Relaxed structures from a DFT study of interstitial Ni in Dy2O3 (Ia-3)

They can include metastable forms and reference structures, such as a clean host or a free molecule. Learned potentials proposed many of the starting structures, and made any amorphous part.

A periodic cell (Dy32NiO48, charge +3, atomic moments summing to 1 μB), relaxed in r2SCAN with forces of up to 0.14 eV/Å left:
81
Lattice="0 0 -10.5989 0 10.5989 0 10.5989 0 0" pbc="T T T"
Dy 2.661 2.989 -10.595
O 3.807 1.383 -9.559
O 6.766 3.932 -9.597
O 1.47 6.677 -9.529
O 8.929 9.177 -9.365
O 4.208 9.088 -9.256
O 9.542 1.509 -9.238
O 1.049 3.8 -9.224
O 6.519 6.943 -9.189
O 6.648 1.081 -9.085
O 3.927 4.291 -9.122
O 1.368 9.615 -9.135
O 9.09 6.652 -8.791
Dy 5.26 2.664 -8.296
Dy 0.185 8.008 -8.225
Dy 2.993 0.028 -7.964
Dy 7.618 5.118 -7.952
Dy 8.28 0.179 -7.945
Dy 2.305 5.269 -7.933
Ni 7.949 7.948 -7.949
Dy 5.114 7.888 -7.672
Dy 0.038 2.633 -7.601
O 6.808 9.243 -7.107
O 1.371 1.007 -6.775
O 9.25 4.216 -6.812
O 3.93 6.281 -6.762
O 4.25 1.496 -6.673
O 6.356 3.788 -6.659
O 9.379 8.953 -6.708
O 1.09 6.808 -6.641
O 6.968 6.719 -6.532
O 3.828 9.219 -6.369
O 9.132 1.366 -6.299
O 1.491 3.914 -6.337
Dy 0.013 0.003 -5.257
Dy 5.22 0.033 -5.255
Dy 2.638 2.308 -5.302
Dy 7.968 2.983 -5.267
Dy 0.007 5.293 -5.292
Dy 5.293 5.255 -5.277
Dy 2.67 7.598 -5.258
Dy 7.948 8.241 -5.129
O 6.769 1.365 -4.295
O 3.83 3.927 -4.273
O 1.502 9.216 -4.251
O 9.098 6.644 -4.202
O 6.304 9.125 -3.963
O 1.026 1.471 -3.931
O 9.564 3.806 -3.914
O 4.289 6.772 -3.929
O 3.926 1.024 -3.821
O 6.682 4.247 -3.792
O 1.385 6.333 -3.799
O 9.231 9.531 -3.789
Dy 5.304 2.653 -2.989
Dy 0.031 7.932 -2.979
Dy 7.602 0.036 -2.672
Dy 3.005 5.302 -2.656
Dy 8.295 5.261 -2.627
Dy 2.294 10.594 -2.642
Dy 10.594 2.644 -2.309
Dy 5.268 7.964 -2.319
O 9.215 1.05 -1.506
O 1.372 4.273 -1.477
O 6.666 6.365 -1.509
O 3.913 9.563 -1.499
O 6.333 1.492 -1.384
O 4.273 3.825 -1.367
O 1.01 9.123 -1.37
O 9.594 6.771 -1.335
O 6.799 9.252 -1.095
O 1.469 1.37 -1.026
O 9.128 3.932 -1.003
O 3.796 6.68 -1.047
Dy 7.949 7.655 -0.169
Dy 0.006 0.042 -0.02
Dy 5.292 0.004 -0.006
Dy 7.929 2.314 -0.031
Dy 0.078 5.263 -0.043
Dy 5.285 5.294 -0.041
Dy 2.629 8.298 -0.04

A periodic cell (Dy64NiO96, charge +2, atomic moments summing to 1.9 μB), relaxed in r2SCAN:
161
Lattice="-10.5989 -10.5989 0 -10.5989 0 -10.5989 0 -10.5989 -10.5989" pbc="T T T"
O -12.229 -12.013 -19.999
O -14.699 -14.268 -19.783
O -17.26 -16.916 -19.708
Dy -13.563 -16.047 -18.559
Ni -13.249 -13.248 -18.548
Dy -12.935 -10.45 -18.537
Dy -16.047 -13.259 -18.234
Dy -10.582 -7.94 -18.198
O -14.484 -11.798 -17.528
O -17.27 -14.884 -17.379
O -9.237 -9.581 -17.388
O -16.955 -19.693 -17.278
O -14.841 -17.401 -17.27
O -11.798 -12.229 -17.313
O -14.268 -14.484 -17.098
O -19.708 -17.279 -16.94
O -12.079 -9.227 -16.912
Dy -13.234 -18.225 -15.88
Dy -15.896 -15.919 -15.89
Dy -18.557 -13.599 -15.882
Dy -10.59 -10.601 -15.877
Dy -7.952 -8.295 -15.903
Dy -13.26 -12.934 -15.75
O -14.413 -19.819 -14.859
O -17.375 -17.256 -14.883
O -9.11 -11.974 -14.859
O -14.409 -9.237 -14.88
O -12.102 -14.544 -14.823
O -11.636 -17.4 -14.524
O -16.916 -14.409 -14.536
O -14.884 -12.079 -14.527
O -9.584 -9.121 -14.54
O -11.641 -6.788 -14.517
O -14.523 -16.938 -14.41
O -19.817 -14.856 -14.409
O -9.224 -14.861 -14.396
O -11.97 -11.656 -14.395
O -6.685 -9.54 -14.408
Dy -15.903 -18.547 -13.594
Dy -10.581 -13.263 -13.571
Dy -18.202 -15.893 -13.251
Dy -2.992 -10.582 -13.271
Dy -12.898 -5.316 -13.257
Dy -12.907 -15.914 -13.226
Dy -13.599 -10.582 -13.24
Dy -8.294 -10.594 -13.249
Dy -10.594 -18.548 -12.904
Dy -15.906 -13.246 -12.895
Dy -5.318 -13.234 -12.926
Dy -10.604 -7.946 -12.903
O -11.975 -20.158 -12.087
O -9.214 -16.957 -12.089
O -14.527 -14.849 -12.101
O -17.28 -11.641 -12.088
O -6.674 -11.636 -12.101
O -11.979 -9.542 -12.103
O -9.241 -6.315 -12.076
O -11.637 -14.412 -11.962
O -20.18 -12.088 -11.961
O -9.56 -12.084 -11.978
O -14.856 -9.109 -11.98
O -4.262 -9.097 -11.973
O -6.358 -6.79 -11.984
O -11.613 -3.819 -11.97
O -17.403 -14.518 -11.655
O -14.403 -11.968 -11.652
O -3.797 -11.953 -11.674
O -9.109 -9.213 -11.657
O -12.085 -17.277 -11.638
O -6.788 -14.523 -11.638
O -12.088 -6.661 -11.617
Dy -13.238 -2.964 -10.747
Dy -10.601 -21.176 -10.607
Dy -7.947 -18.202 -10.594
Dy -15.899 -15.89 -10.603
Dy -10.595 -15.898 -10.591
Dy -13.245 -13.588 -10.596
Dy -18.539 -12.898 -10.615
Dy -7.972 -12.906 -10.615
Dy -15.894 -10.603 -10.594
Dy -10.607 -10.595 -10.599
Dy -5.309 -10.589 -10.608
Dy -13.251 -8.303 -10.607
Dy -2.664 -8.271 -10.617
Dy -7.95 -7.604 -10.604
Dy -10.578 -5.308 -10.597
O -12.097 -11.967 -9.555
O -17.388 -9.217 -9.557
O -6.801 -9.224 -9.561
O -14.418 -6.67 -9.585
O -3.813 -6.663 -9.561
O -9.097 -14.527 -9.55
O -9.096 -3.928 -9.541
O -9.542 -17.403 -9.219
O -14.855 -14.4 -9.231
O -16.952 -12.094 -9.23
O -6.374 -12.101 -9.245
O -11.648 -9.097 -9.228
O -1.058 -9.095 -9.227
O -9.559 -6.788 -9.224
O -11.967 -14.854 -9.101
O -9.235 -11.637 -9.113
O -14.529 -9.545 -9.104
O -3.945 -9.524 -9.096
O -6.678 -6.338 -9.113
O -9.228 -1.014 -9.118
O -12.013 -4.1 -8.969
Dy -10.602 -13.245 -8.288
Dy -15.915 -7.958 -8.3
Dy -5.316 -7.926 -8.291
Dy -10.45 -2.639 -8.263
Dy -18.195 -10.591 -7.951
Dy -7.627 -10.58 -7.964
Dy -2.989 -5.297 -7.952
Dy -8.303 -15.906 -7.947
Dy -12.909 -10.601 -7.946
Dy -8.272 -5.318 -7.934
Dy -10.582 -7.972 -7.607
Dy -5.297 -2.652 -7.61
O -14.531 -11.642 -6.797
O -9.22 -9.56 -6.785
O -11.953 -6.374 -6.802
O -1.369 -6.353 -6.795
O -6.663 -4.261 -6.785
O -9.545 -14.403 -6.669
O -11.643 -12.097 -6.667
O -6.339 -9.11 -6.675
O -4.251 -6.801 -6.671
O -9.524 -3.796 -6.654
O -6.803 -11.97 -6.357
O -12.085 -9.235 -6.337
O -9.097 -6.674 -6.337
O -3.802 -3.931 -6.343
O -6.801 -1.371 -6.348
Dy -10.603 -15.894 -5.304
Dy -13.252 -12.909 -5.302
Dy -15.902 -10.598 -5.307
Dy -10.599 -10.606 -5.295
Dy -5.321 -10.59 -5.302
Dy -7.949 -8.294 -5.294
Dy -2.648 -7.595 -5.292
Dy -10.59 -5.308 -5.29
Dy -5.292 -5.303 -5.299
Dy -7.926 -2.992 -5.283
O -9.094 -11.978 -4.243
O -6.79 -6.685 -4.241
O -1.495 -3.93 -4.246
O -9.541 -9.108 -3.914
O -6.338 -3.814 -3.921
O -4.262 -1.486 -3.936
O -11.97 -11.647 -3.798
O -6.658 -9.583 -3.822
O -3.92 -6.356 -3.795
Dy -10.591 -13.251 -3.003
Dy -5.295 -7.952 -2.995
Dy -8.295 -10.604 -2.647
Dy -7.604 -5.304 -2.649
O -3.928 -4.242 -1.503
O -6.315 -6.776 -1.358
O -9.122 -9.24 -1.015
Dy -5.308 -5.297 -0.021

A periodic cell (Dy64NiO96, charge +4), relaxed in r2SCAN:
161
Lattice="-10.5989 -10.5989 0 -10.5989 0 -10.5989 0 -10.5989 -10.5989" pbc="T T T"
O -12.391 -12.082 -19.855
O -17.257 -16.902 -19.725
O -14.556 -14.107 -19.714
Dy -13.534 -16.111 -18.575
Ni -13.248 -13.249 -18.547
Dy -12.964 -10.387 -18.52
Dy -16.11 -13.276 -18.262
Dy -10.575 -7.94 -18.189
O -14.415 -11.941 -17.689
O -17.253 -14.912 -17.375
O -11.94 -12.39 -17.381
O -9.24 -9.595 -17.371
O -16.948 -19.682 -17.281
O -14.831 -17.37 -17.277
O -14.107 -14.416 -17.239
O -19.705 -17.29 -16.938
O -12.076 -9.244 -16.884
Dy -13.229 -18.233 -15.878
Dy -15.947 -15.979 -15.857
Dy -18.557 -13.608 -15.874
Dy -7.941 -8.302 -15.905
Dy -10.558 -10.549 -15.816
Dy -13.276 -12.963 -15.686
O -14.408 -19.815 -14.857
O -17.379 -17.266 -14.878
O -9.111 -11.966 -14.852
O -14.426 -9.24 -14.894
O -12.121 -14.555 -14.813
O -11.64 -17.393 -14.535
O -16.902 -14.426 -14.539
O -14.912 -12.076 -14.543
O -9.578 -9.118 -14.531
O -11.639 -6.793 -14.506
O -14.531 -16.945 -14.411
O -19.806 -14.859 -14.405
O -9.235 -14.857 -14.403
O -11.977 -11.665 -14.427
O -6.681 -9.54 -14.403
Dy -15.897 -18.565 -13.575
Dy -10.579 -13.268 -13.564
Dy -2.979 -10.578 -13.285
Dy -12.89 -5.324 -13.258
Dy -18.194 -15.891 -13.241
Dy -12.919 -15.919 -13.212
Dy -13.607 -10.575 -13.239
Dy -8.276 -10.601 -13.231
Dy -10.6 -18.531 -12.921
Dy -15.914 -13.249 -12.887
Dy -5.319 -13.23 -12.933
Dy -10.606 -7.958 -12.895
O -11.966 -20.152 -12.086
O -9.217 -16.958 -12.093
O -14.536 -14.848 -12.1
O -17.29 -11.639 -12.092
O -6.663 -11.641 -12.093
O -11.981 -9.549 -12.115
O -9.231 -6.321 -12.08
O -11.641 -14.414 -11.963
O -20.194 -12.071 -11.957
O -9.558 -12.089 -11.981
O -14.858 -9.106 -11.99
O -4.258 -9.105 -11.962
O -6.359 -6.795 -11.981
O -11.585 -3.822 -11.953
O -14.408 -11.965 -11.665
O -3.777 -11.943 -11.683
O -9.104 -9.217 -11.658
O -12.089 -17.281 -11.639
O -17.415 -14.516 -11.648
O -6.787 -14.531 -11.644
O -12.071 -6.659 -11.603
Dy -13.221 -2.935 -10.81
Dy -7.957 -18.195 -10.591
Dy -15.896 -15.891 -10.594
Dy -10.603 -15.896 -10.591
Dy -13.246 -13.584 -10.593
Dy -18.538 -12.89 -10.622
Dy -7.985 -12.92 -10.62
Dy -15.898 -10.6 -10.598
Dy -10.606 -10.604 -10.596
Dy -5.303 -10.595 -10.602
Dy -13.248 -8.31 -10.614
Dy -2.669 -8.265 -10.619
Dy -7.932 -7.623 -10.598
Dy -10.516 -5.341 -10.649
O -12.097 -11.967 -9.555
O -17.391 -9.208 -9.559
O -6.794 -9.236 -9.556
O -14.421 -6.654 -9.612
O -3.815 -6.664 -9.556
O -9.098 -14.536 -9.547
O -9.128 -3.921 -9.532
O -6.384 -12.121 -9.255
O -9.549 -17.415 -9.216
O -14.855 -14.4 -9.231
O -16.965 -12.089 -9.233
O -11.65 -9.098 -9.236
O -1.067 -9.128 -9.22
O -9.553 -6.788 -9.232
O -11.966 -14.855 -9.1
O -9.234 -11.641 -9.114
O -14.532 -9.533 -9.109
O -3.956 -9.514 -9.076
O -6.682 -6.34 -9.108
O -9.244 -0.987 -9.121
O -12.083 -3.957 -8.806
Dy -10.604 -13.247 -8.284
Dy -15.922 -7.959 -8.308
Dy -5.321 -7.913 -8.278
Dy -10.387 -2.623 -8.234
Dy -7.634 -10.579 -7.968
Dy -2.985 -5.294 -7.951
Dy -8.31 -15.914 -7.949
Dy -18.187 -10.584 -7.948
Dy -12.913 -10.604 -7.947
Dy -8.264 -5.32 -7.93
Dy -10.577 -7.986 -7.62
Dy -5.294 -2.652 -7.614
O -14.531 -11.643 -6.797
O -9.216 -9.559 -6.789
O -11.942 -6.385 -6.822
O -1.366 -6.366 -6.789
O -6.664 -4.258 -6.783
O -9.532 -14.409 -6.665
O -11.642 -12.097 -6.667
O -6.345 -9.111 -6.666
O -4.248 -6.8 -6.661
O -9.513 -3.777 -6.642
O -6.77 -11.977 -6.366
O -6.8 -1.363 -6.35
O -12.083 -9.235 -6.341
O -9.104 -6.663 -6.341
O -3.801 -3.932 -6.343
Dy -13.251 -12.914 -5.305
Dy -15.894 -10.602 -5.307
Dy -10.601 -10.607 -5.303
Dy -7.966 -8.276 -5.3
Dy -2.65 -7.588 -5.284
Dy -10.595 -5.303 -5.296
Dy -5.292 -5.295 -5.301
Dy 0 -5.299 -5.3
Dy -7.912 -2.979 -5.278
Dy -5.381 -10.558 -5.249
O -9.082 -11.982 -4.249
O -6.794 -6.682 -4.239
O -1.49 -3.934 -4.233
O -9.539 -9.104 -3.917
O -6.34 -3.81 -3.916
O -4.257 -1.485 -3.935
O -11.961 -11.65 -3.798
O -6.667 -9.579 -3.818
O -3.917 -6.35 -3.783
Dy -10.583 -13.248 -3.011
Dy -5.292 -7.941 -3.002
Dy -8.302 -10.606 -2.657
Dy -7.622 -5.298 -2.666
O -3.921 -4.233 -1.47
O -6.32 -6.781 -1.367
O -9.118 -9.232 -1.02
Dy -5.341 -5.35 -0.082
Dy -10.549 -10.518 -0.041

A periodic cell (Dy64NiO96), relaxed in r2SCAN:
161
Lattice="-10.5989 -10.5989 0 -10.5989 0 -10.5989 0 -10.5989 -10.5989" pbc="T T T"
O -12.123 -11.986 -20.169
O -14.863 -14.409 -19.826
O -17.273 -16.946 -19.699
Dy -13.597 -15.903 -18.549
Dy -12.897 -10.598 -18.549
Ni -9.819 -10.61 -18.538
Dy -15.896 -13.245 -18.207
Dy -10.63 -7.887 -18.213
O -17.265 -14.849 -17.392
O -14.526 -11.644 -17.393
O -16.918 -19.692 -17.262
O -14.851 -17.391 -17.27
O -11.663 -12.114 -17.259
O -9.257 -9.432 -17.277
O -19.699 -17.238 -16.934
O -14.401 -14.527 -16.944
O -12.123 -9.211 -16.928
Dy -13.246 -18.205 -15.9
Dy -15.894 -15.894 -15.898
Dy -18.543 -13.586 -15.899
Dy -13.257 -12.914 -15.894
Dy -5.277 -10.599 -15.871
Dy -7.95 -8.265 -15.87
Dy -10.636 -10.587 -15.837
O -12.093 -14.531 -14.853
O -14.391 -19.822 -14.844
O -17.385 -17.262 -14.845
O -9.11 -11.964 -14.839
O -14.407 -9.221 -14.848
O -11.644 -17.396 -14.528
O -16.939 -14.402 -14.527
O -14.859 -12.091 -14.527
O -9.542 -9.095 -14.491
O -11.642 -6.793 -14.523
O -14.522 -16.941 -14.403
O -9.227 -14.851 -14.406
O -19.82 -14.85 -14.399
O -11.984 -11.661 -14.381
O -6.665 -9.546 -14.396
Dy -15.891 -18.544 -13.586
Dy -10.597 -13.255 -13.584
Dy -13.593 -10.596 -13.251
Dy -18.204 -15.899 -13.249
Dy -12.904 -15.898 -13.249
Dy -8.286 -10.598 -13.238
Dy -2.993 -10.603 -13.246
Dy -12.908 -5.3 -13.249
Dy -10.597 -18.542 -12.913
Dy -15.892 -13.253 -12.912
Dy -5.305 -13.252 -12.91
Dy -10.598 -7.949 -12.899
O -11.983 -20.138 -12.115
O -9.227 -16.946 -12.092
O -14.522 -14.856 -12.095
O -17.265 -11.652 -12.102
O -6.669 -11.646 -12.092
O -11.97 -9.558 -12.096
O -9.221 -6.349 -12.098
O -11.644 -14.402 -11.97
O -20.142 -12.102 -12.004
O -9.553 -12.097 -11.967
O -14.845 -9.1 -11.975
O -4.261 -9.109 -11.971
O -6.34 -6.797 -11.971
O -11.642 -3.807 -11.975
O -17.386 -14.535 -11.652
O -14.392 -11.975 -11.654
O -12.093 -17.265 -11.646
O -6.801 -14.527 -11.646
O -3.808 -11.978 -11.649
O -9.102 -9.231 -11.631
O -12.099 -6.675 -11.647
Dy -7.964 -18.22 -10.588
Dy -10.595 -15.892 -10.602
Dy -5.311 -15.9 -10.603
Dy -13.246 -13.592 -10.598
Dy -18.55 -12.933 -10.626
Dy -7.949 -12.906 -10.597
Dy -15.877 -10.599 -10.627
Dy -10.598 -10.602 -10.598
Dy -5.295 -10.605 -10.594
Dy -13.242 -8.293 -10.601
Dy -2.66 -8.282 -10.605
Dy -7.944 -7.613 -10.599
Dy -10.598 -5.314 -10.607
Dy -5.296 -5.304 -10.6
Dy -13.259 -3.003 -10.606
O -9.102 -14.519 -9.552
O -12.095 -11.973 -9.553
O -17.336 -9.213 -9.583
O -6.793 -9.231 -9.554
O -14.402 -6.672 -9.561
O -3.804 -6.67 -9.553
O -9.101 -3.962 -9.564
O -9.557 -17.369 -9.223
O -14.851 -14.405 -9.228
O -16.919 -12.104 -9.236
O -6.346 -12.096 -9.225
O -11.642 -9.106 -9.227
O -1.071 -9.078 -9.241
O -9.552 -6.81 -9.229
O -9.258 -1.172 -9.216
O -11.971 -14.855 -9.103
O -9.227 -11.644 -9.102
O -14.519 -9.558 -9.107
O -3.93 -9.554 -9.104
O -6.667 -6.349 -9.105
O -11.988 -4.288 -9.12
Dy -10.599 -13.248 -8.291
Dy -5.298 -7.953 -8.291
Dy -15.876 -7.933 -8.304
Dy -10.631 -2.718 -8.285
Dy -8.286 -5.314 -7.952
Dy -8.286 -15.886 -7.947
Dy -17.995 -10.598 -7.95
Dy -12.904 -10.599 -7.949
Dy -7.609 -10.599 -7.949
Dy -2.998 -5.296 -7.949
Dy -10.599 -7.951 -7.608
Dy -5.278 -2.666 -7.596
O -14.518 -11.64 -6.791
O -9.227 -9.556 -6.797
O -11.971 -6.343 -6.796
O -1.387 -6.314 -6.781
O -6.675 -4.251 -6.798
O -9.551 -14.39 -6.67
O -11.641 -12.093 -6.672
O -6.345 -9.102 -6.673
O -4.264 -6.789 -6.672
O -9.558 -3.831 -6.677
O -6.792 -11.968 -6.345
O -12.095 -9.226 -6.345
O -9.102 -6.681 -6.346
O -3.804 -3.928 -6.338
O -6.737 -1.385 -6.317
Dy -10.597 -15.886 -5.292
Dy -13.241 -12.905 -5.299
Dy -10.599 -10.597 -5.3
Dy -5.295 -10.594 -5.304
Dy -7.948 -8.294 -5.301
Dy -2.66 -7.596 -5.293
Dy -10.594 -5.307 -5.297
Dy -5.311 -5.297 -5.296
Dy -7.965 -2.976 -5.313
O -9.102 -11.968 -4.266
O -6.801 -6.672 -4.253
O -1.499 -3.925 -4.253
O -9.553 -9.102 -3.93
O -6.359 -3.796 -3.933
O -4.246 -1.5 -3.923
O -11.97 -11.641 -3.802
O -6.669 -9.552 -3.806
O -3.938 -6.338 -3.799
Dy -10.598 -13.25 -2.999
Dy -5.305 -7.946 -2.989
Dy -8.287 -10.601 -2.659
Dy -7.613 -5.299 -2.651
O -3.938 -4.261 -1.502
O -6.358 -6.802 -1.368
O -9.11 -9.233 -1.058
Dy -10.634 -10.607 -0.056

A periodic cell (Dy64NiO96, charge +1, atomic moments summing to 1 μB), relaxed in r2SCAN with forces of up to 0.11 eV/Å left:
161
Lattice="-10.5989 -10.5989 0 -10.5989 0 -10.5989 0 -10.5989 -10.5989" pbc="T T T"
O -12.102 -11.978 -20.145
O -14.854 -14.4 -19.824
O -17.275 -16.946 -19.714
Dy -13.614 -15.899 -18.569
Dy -12.91 -10.599 -18.54
Dy -15.903 -13.245 -18.202
Dy -10.599 -7.95 -18.218
O -17.268 -14.86 -17.406
O -14.525 -11.647 -17.385
O -9.226 -9.552 -17.403
O -16.944 -19.696 -17.276
O -14.836 -17.41 -17.262
O -11.646 -12.108 -17.268
O -19.7 -17.268 -16.963
O -14.392 -14.534 -16.941
O -12.093 -9.224 -16.95
Dy -13.241 -18.196 -15.886
Dy -15.908 -15.903 -15.906
Dy -18.549 -13.595 -15.905
Dy -13.257 -12.904 -15.896
Dy -10.597 -10.588 -15.911
Dy -7.95 -8.283 -15.905
O -14.388 -19.812 -14.854
O -17.393 -17.269 -14.857
O -9.105 -11.957 -14.855
O -14.409 -9.222 -14.862
O -12.057 -14.543 -14.848
O -11.584 -17.333 -14.471
O -16.94 -14.405 -14.534
O -14.858 -12.091 -14.527
O -9.552 -9.098 -14.534
O -11.641 -6.793 -14.534
O -14.523 -16.945 -14.408
O -19.826 -14.855 -14.412
O -11.983 -11.625 -14.412
O -6.667 -9.55 -14.408
O -9.181 -14.77 -14.349
Dy -15.904 -18.549 -13.592
Ni -10.257 -16.14 -13.622
Dy -10.622 -13.171 -13.571
Dy -18.21 -15.897 -13.253
Dy -13.6 -10.587 -13.253
Dy -8.285 -10.584 -13.251
Dy -12.902 -5.298 -13.253
Dy -12.978 -15.88 -13.213
Dy -3.008 -10.614 -13.25
Dy -10.631 -18.687 -12.867
Dy -15.915 -13.237 -12.912
Dy -5.285 -13.234 -12.9
Dy -10.599 -7.945 -12.914
O -9.25 -16.94 -12.177
O -12 -20.209 -12.063
O -14.551 -14.83 -12.083
O -17.274 -11.636 -12.096
O -6.674 -11.642 -12.095
O -11.974 -9.553 -12.098
O -9.228 -6.343 -12.098
O -11.669 -14.379 -11.963
O -20.153 -12.097 -11.97
O -9.555 -12.075 -11.966
O -14.858 -9.094 -11.976
O -4.264 -9.11 -11.973
O -6.341 -6.791 -11.975
O -11.643 -3.8 -11.968
O -12.126 -17.288 -11.637
O -17.403 -14.524 -11.647
O -6.773 -14.515 -11.636
O -14.411 -11.959 -11.648
O -3.808 -11.977 -11.635
O -9.103 -9.22 -11.648
O -12.096 -6.671 -11.646
Dy -7.943 -18.209 -10.606
Dy -10.648 -15.89 -10.571
Dy -13.267 -13.565 -10.588
Dy -18.545 -12.906 -10.603
Dy -7.953 -12.903 -10.598
Dy -15.9 -10.592 -10.603
Dy -10.599 -10.587 -10.598
Dy -5.31 -10.599 -10.595
Dy -13.25 -8.288 -10.607
Dy -2.673 -8.303 -10.583
Dy -7.948 -7.609 -10.608
Dy -15.888 -5.295 -10.593
Dy -10.599 -5.301 -10.605
Dy -5.309 -5.295 -10.596
Dy -13.246 -2.997 -10.603
Dy -10.603 -0.026 -10.575
O -9.118 -14.53 -9.574
O -17.405 -9.209 -9.567
O -14.409 -6.672 -9.559
O -3.813 -6.673 -9.555
O -9.102 -3.924 -9.56
O -12.1 -11.96 -9.55
O -6.8 -9.227 -9.55
O -9.559 -17.397 -9.263
O -14.857 -14.399 -9.226
O -16.943 -12.083 -9.229
O -6.349 -12.097 -9.222
O -11.649 -9.099 -9.232
O -1.05 -9.109 -9.227
O -9.545 -6.792 -9.234
O -11.978 -14.849 -9.105
O -9.23 -11.641 -9.101
O -3.938 -9.562 -9.09
O -14.533 -9.548 -9.106
O -6.666 -6.345 -9.107
O -11.968 -4.258 -9.085
O -9.219 -1.042 -9.101
Dy -10.601 -13.241 -8.293
Dy -5.306 -7.952 -8.285
Dy -15.899 -7.947 -8.29
Dy -10.597 -2.63 -8.312
Dy -8.294 -15.896 -7.962
Dy -18.201 -10.589 -7.951
Dy -8.255 -5.287 -7.983
Dy -2.995 -5.302 -7.953
Dy -12.912 -10.588 -7.947
Dy -7.613 -10.595 -7.945
Dy -10.59 -7.969 -7.634
Dy -5.29 -2.638 -7.615
O -14.524 -11.636 -6.795
O -9.23 -9.542 -6.79
O -11.988 -6.363 -6.833
O -1.37 -6.346 -6.809
O -6.66 -4.239 -6.798
O -9.552 -14.4 -6.684
O -11.648 -12.091 -6.677
O -6.362 -9.09 -6.662
O -4.248 -6.796 -6.678
O -9.516 -3.755 -6.697
O -9.116 -6.641 -6.38
O -3.794 -3.921 -6.355
O -6.796 -11.97 -6.347
O -12.091 -9.214 -6.338
O -6.789 -1.361 -6.342
Dy -10.646 -5.232 -5.547
Dy -10.599 -15.897 -5.308
Dy -13.246 -12.904 -5.301
Dy -15.889 -10.582 -5.306
Dy -10.601 -10.612 -5.306
Dy -5.312 -10.595 -5.3
Dy -7.968 -8.268 -5.29
Dy -2.643 -7.605 -5.303
Dy -5.275 -5.298 -5.321
Dy -7.916 -2.96 -5.301
O -9.1 -11.977 -4.259
O -6.768 -6.665 -4.274
O -1.494 -3.924 -4.258
O -9.576 -9.124 -3.92
O -6.315 -3.797 -3.935
O -4.258 -1.489 -3.932
O -11.973 -11.641 -3.803
O -6.688 -9.541 -3.807
O -3.921 -6.34 -3.808
Dy -10.598 -13.253 -2.994
Dy -5.287 -7.953 -3.008
Dy -8.289 -10.616 -2.657
Dy -7.486 -5.285 -2.661
O -3.925 -4.256 -1.497
O -6.344 -6.79 -1.381
O -9.112 -9.238 -1.036
